Computed values

When chalcopyrite CaGeN₂ is calculated with AFQMC on the volume (with the RPA's size correction), the bulk modulus by AFQMC is 109.7 GPa, the volume by AFQMC is 13.18 Å³ per atom and the correction by AFQMC to the volume is 0.3 %. When wurtsalt ZnZrN₂ is calculated with AFQMC on the volume (with the RPA's size correction), the bulk modulus by AFQMC is 192.6 GPa, the volume by AFQMC is 12.32 Å³ per atom and the correction by AFQMC to the volume is 0.3 %. We ran AFQMC on the volume (with the RPA's size correction) on cubic antiperovskite Sr₃AsN and found that its bulk modulus by AFQMC is 51.9 GPa, its volume by AFQMC is 26.19 Å³ per atom and its correction by AFQMC to the volume is -0.5 %. When In₂GeS [I-42d, No. 122] is calculated with AFQMC on the volume (with the RPA's size correction), the bulk modulus by AFQMC is 60.1 GPa, the volume by AFQMC is 27.18 Å³ per atom and the correction by AFQMC to the volume is -2.2 %. We ran AFQMC on the volume (with the RPA's size correction and r2SCAN's curve) on YAlCO [P6₃mc, No. 186] and found that its bulk modulus by AFQMC is 164.7 GPa and its volume by AFQMC is 13.39 Å³ per atom. We ran AFQMC on the volume (with the RPA's size correction) on BaNb₂O₃(PO₄)₂ [R-3m, No. 166] and found that its bulk modulus by AFQMC is 81.2 GPa, its volume by AFQMC is 14.55 Å³ per atom and its correction by AFQMC to the volume is -1.2 %. When AgMgGaSe₃ [Cm, No. 8] is calculated with AFQMC on the volume (with the RPA's size correction), the bulk modulus by AFQMC is 54.2 GPa, the volume by AFQMC is 25.06 Å³ per atom and the correction by AFQMC to the volume is 0.0 %. When antiperovskite Li₃OBr [Pm-3m, No. 221] is calculated with AFQMC on the volume (with the RPA's size correction), the bulk modulus by AFQMC is 50.5 GPa, the volume by AFQMC is 12.29 Å³ per atom and the correction by AFQMC to the volume is -0.5 %. When it is measured, the volume is 13.35 Å³/atom (diffraction).